Computed values

Calculations on monoclinic AlMnB (C2/m) (+2.4% biaxial strain in the (001) plane) with PET-OMat-S (machine-learned potential) yield a mean atomic volume of 10.8 Å3/atom.

Calculations on YScGaN3 (Imm2) with GW (G0W0 from PBE) yield a calculated electronic band gap of 1.74 eV.

Calculations on LiAgIn2Se4 (I-4) with HSE06 yield a bulk elastic modulus of 39 GPa.

With rev-vdW-DF2, we obtain for As2S3 (Pnma) an electron effective mass m* of 0.36 mₑ.

Calculations on trigonal SnZrS<sub>2</sub>Te<sub>2</sub> (P-3m1) with rev-vdW-DF2 yield a heat of formation of -0.69 eV per atom.

Calculations on trigonal CuPd<sub>2</sub>Pt<sub>3</sub> (P-3m1) (at 3 GPa) with vdW-DF-C09 yield a mean atomic volume of 14.2 Å3/atom.

Calculations on tetragonal Zn<sub>2</sub>AuLiGe (I4mm) with PBEsol+SOC yield a calculated electronic band gap of 0.00 eV.

With r2SCAN+D4, we obtain for hexagonal BiNaK<sub>2</sub> (P6<sub>3</sub>/mmc) a heat of formation of -0.51 eV per atom.

With PBEsol, we obtain for orthorhombic Ga<sub>2</sub>NP (Pmn2<sub>1</sub>) a heat of formation of -0.30 eV per atom.

Calculations on tetragonal YSi<sub>2</sub> (-0.5% biaxial strain in the (110) plane) with r2SCAN yield an ε<sub>⊥</sub> (normal to the (110) plane) of 0.371 %.

Calculations on rhombohedral ZrGeO<sub>4</sub> (R-3m) with PBEsol yield a mean atomic volume of 10.0 Å3/atom. In the lab, ZrGeO4 (I41/a) shows a volume of 10.41 Å³/atom (diffraction).

With AM05, we obtain for monoclinic NbCuO<sub>3</sub> (C2/m) (+1.5% uniaxial strain along [100]) a calculated electronic band gap of 1.27 eV. In experiments on unstrained NbCuO3 (C2/m), the band gap is 2.0 eV (approximate value).

With MACE-MPA-0 (machine-learned potential), we obtain for hexagonal Fe<sub>3</sub>HoB<sub>2</sub> (P6/mmm) a shear modulus (VRH average) of 109.7 GPa, a VRH-averaged elastic modulus E of 276.1 GPa, an elastic tensor component C<sub>11</sub> of 316.3 GPa, an elastic tensor component C<sub>12</sub> of 107.9 GPa, an elastic tensor component C<sub>13</sub> of 144.8 GPa and an elastic tensor component C<sub>33</sub> of 286.0 GPa.

Calculations on monoclinic In<sub>2</sub>CuAg<sub>2</sub> (C2/m) with PET-OMat-S (machine-learned potential) (remark: without LO-TO splitting) yield a highest-frequency Γ mode without LO–TO splitting of 143 cm-1.

Calculations on VPt5Ag2 (I4/mmm) with PBEsol+DMFT yield a highest long-lived on-site d-electron moment in the paramagnetic (PM) phase of 0.609 μ_B, a maximum equal-time d-shell moment of 1.932 μ_B and a m*/m<sub>band</sub> of 1.196.

With r2SCAN+rVV10, we obtain for trigonal Zr<sub>2</sub>Hf<sub>2</sub>SSe<sub>7</sub> (P3m1) (+3% biaxial strain in the (0001) plane) a calculated lowest direct bandgap of 1.238 eV.